Calculated properties

PBEsol run on Mg₃SnZr₂O₉ (space group Cmmm, orthorhombic), at 12 GPa finished: mean atomic volume = 12 Å³/atom
LDA run on rock-salt NaF (space group Fm3̄m, cubic), at 3 GPa finished: mean atomic volume = 11 Å³/atom [experimental value: NaF (Fm-3m) at ambient pressure: volume 12.49 Å³/atom (341 K, diffraction)]